Crystal	Space group	Case	lab value	Method	Remark	Highest Γ-point phonon frequency [1/cm]
ZrS2O6	Pa-3, cubic	-	-	MACE-MPA-0 (machine-learned potential)	without LO-TO splitting	923
BaSrTiSnO6	Pmmm, orthorhombic	external pressure of 2.5 GPa	-	rigid-ion Morse (force field)	without LO-TO splitting	771
YCd	Pm-3m	-	-	LDA	without LO-TO splitting	132
L10 CoNi	P4/mmm	at 5 GPa	-	PBEsol	without LO-TO splitting	295
MoO3-II	-	-	MoO3 (Pnma): highest zone-centre phonon = 996 cm⁻¹ (298 K, b_u Mo-O stretch, infrared)	rVV10	without LO-TO splitting	994
ZnGeN2	P21/c	-	ZnGeN2 (Pna21): highest zone-centre phonon = 785.9 cm⁻¹ (single crystal, polarized micro-Raman)	PBEsol	without LO-TO splitting	765
ThBi	Pm-3m, cubic	-	-	PBEsol	without LO-TO splitting	105
β-NiZn	Pm-3m, cubic	-	-	PBE	without LO-TO splitting	236
ZnCdO2	P4/mmm	+2.4% biaxial strain in the (100) plane	-	MACE-MPA-0 (machine-learned potential)	without LO-TO splitting	406
GaAs	P63/mmc	-	GaAs (F-43m): highest zone-centre phonon = 269.1 cm⁻¹ (polycrystal, 295 K, micro-Raman)	r2SCAN	without LO-TO splitting	161
In2GaSb3	Cmc2_1, orthorhombic	-	-	PET-OMat-S+D3(BJ) (machine-learned potential)	without LO-TO splitting	208
NiAs-type NbS	-	(0001) biaxial strain, ε = +3%	-	LDA	without LO-TO splitting	391